Simulation summary

When Ag5AuIn2 (C222) is calculated with DFT (PBEsol), the computed E_gap is 0.00 eV. When CsCuO (I4/mmm) is calculated with DFT (PBEsol), the computed E_gap is 0.95 eV. We ran DFT-LDA on cadmium selenide (CdSe) (P63mc) (at the lattice parameters of CdS) and found that its computed E_gap is 0.72 eV. When unstrained CdSe (hexagonal, P63mc) is measured, the band gap is 1.7 eV. We ran HSE06 hybrid DFT on ordered HfS0.5Se1.5 (P3m1) (-2% (0001) biaxial strain) and found that its computed E_gap is 0.60 eV. As measured, unstrained HfS0.5Se1.5 (alloy, P-3m1) has a band gap of 1.35 eV (300 K, optical absorption edge). When BTO (BaTiO3) (Pm-3m) (at the lattice parameters of SrTiO3) is calculated with DFT (PBEsol), the computed E_gap is 1.91 eV. When unstrained BaTiO3 (Pm-3m) is measured, the band gap is 3.41 eV (thermal gap from high-temperature equilibrium conductivity (above 600 C), conductivity minimum vs PO2). We ran DFT-LDA on NbSn2 (Fddd) (+2.4% uniaxial strain along [001]) and found that its computed E_gap is 0.00 eV. As measured, unstrained NbSn2 (Fddd) has a band gap of 0 eV (a metal, no gap). We ran HSE06@PBE on GeHf2O6 (C2) (+3.6% (100) biaxial strain) and found that its computed E_gap is 5.88 eV. We ran rSCAN on aluminium tantalate (AlTaO4) (P-4m2) and found that its computed E_gap is 3.56 eV. When Ta2NbMoC2 (P3m1) is calculated with WC, the computed E_gap is 0.00 eV. We ran HSEsol on Rb2TiCl4Br2 (Imm2) and found that its computed E_gap is 2.67 eV. We ran r2SCAN meta-GGA on beta-Ti3Au (Pm-3n) (-1% (001) biaxial strain) and found that its computed E_gap is 0.00 eV. Experiment gives unstrained Ti3Au (A15, Pm-3n) a band gap of 0 eV (a metal, no gap). When antiperovskite Fe3RhN (Pm-3m) ((001) plane strained biaxially by +1%, remaining dimensions unchanged) is calculated with r2SCAN meta-GGA, the computed E_gap is 0.00 eV. We ran DFT-LDA on Ca2BiTaO6 (I4/m) (at 2.5 GPa) and found that its computed E_gap is 2.42 eV. We ran TPSS on CrTaN2 (P4/mmm) (FM state) and found that its computed E_gap is 0.00 eV. We ran HSE06@PBE on K2HN (R3m) and found that its computed E_gap is 1.66 eV. We ran HSE06 hybrid DFT on ordered InSe0.5S0.5 (P-3m1) (-4.5% (0001) biaxial strain) and found that its computed E_gap is 2.01 eV.